Computed values

At the PBE level, CaZrO2 (space group P6_3/mmc) shows a volume of 12.8 Å³/atom.

According to HSE06, Mn2Sb2Te5 (space group P-3m1) has a calculated least direct gap of 0.98 eV.

According to r2SCAN, Pt3As2P4 (space group Pbca) has a shear modulus of 120 GPa and a Young's modulus of 294 GPa.

According to HSE06, RbYSe2 (space group R-3m) has a calculated band gap of 2.78 eV.

At the r2SCAN level, Y2NiPd3In2 (space group P-4m2) shows a bulk modulus of 114 GPa.

At the r2SCAN level, Gd2PdP2 (space group P6_3/mmc) shows a calculated band gap of 0.00 eV.

According to r2SCAN, Li2IrGa (space group F-43m) has a density of 8.74 g/cm³, an energy above competing phases of -8 meV/atom, a cohesive energy of 3.73 eV/atom and a states at Fermi level of 0.27 per eV per atom.

According to r2SCAN, KCrSe2 (space group Fd-3m) has a splitting of the conduction edge between the spins of 0.80 eV.

According to PBE, Tl2Ni3S4 (space group Fddd) has a magnetic moment of 0.00 μB/atom.

At the HSE06 level, RbAlS2 (space group I-42d) shows a calculated band gap of 4.79 eV.

At the r2SCAN+U level, Ni2O3 (dinickel trioxide) (space group Fddd) shows a spin polarisation of a current along its best direction of 0.0 %, a largest altermagnetic splitting of 0.00 eV, a mean altermagnetic splitting of 0.000 eV and a lead of the best altermagnetic order over the best other of -119.1 meV per magnetic atom.

At the the learned potential PET-OMATPES (at r2SCAN's structures) level, W6Ni8Be15 (space group Fm-3m) shows a formation energy by a learned potential of -0.299 eV per atom, a height by a learned potential above the mixture, or above the other try of 80 meV per atom and a pressure by a learned potential at DFT's cell of 1 GPa.

According to r2SCAN, LiLuPb (space group P-62m) has a volume of 23.0 Å³/atom.

According to r2SCAN+rVV10, KNiBr3 (space group P6_3/mmc) has a formation energy of -1.19 eV/atom.

According to PBE, RbFeO2 (rubidium ferrite) (space group I-42d) has a volume of 17.2 Å³/atom. As measured, RbFeO2 (Pbca) has a volume of 16.86 Å³/atom (298 K, diffraction).

At the r2SCAN level, NaCaSbO4 (space group P2/m) shows a formation energy of -2.23 eV/atom.